formula  space group  theory  result  measured
spinel LiTi2O4  Fd-3m  DFT-PBEsol  cell length a 8.358 Å; density ρ 3.792 g/cc; average nearest-neighbor distance 1.988 Å; mean interatomic distance between lithium and its 4 nearest neighbouring atoms 1.986 Å  a = 8.403 Å (normal spinel, powder x-ray diffraction)
MgO4W  I41/amd  DFT-PBEsol  cell length a 6.736 Å; unit-cell edge length c 6.710 Å; density ρ 5.937 g/cc; average nearest-neighbor distance 1.828 Å; shortest interatomic distance d_min 1.788 Å  MgO4W (P2/c): density = 6.89 g/cm³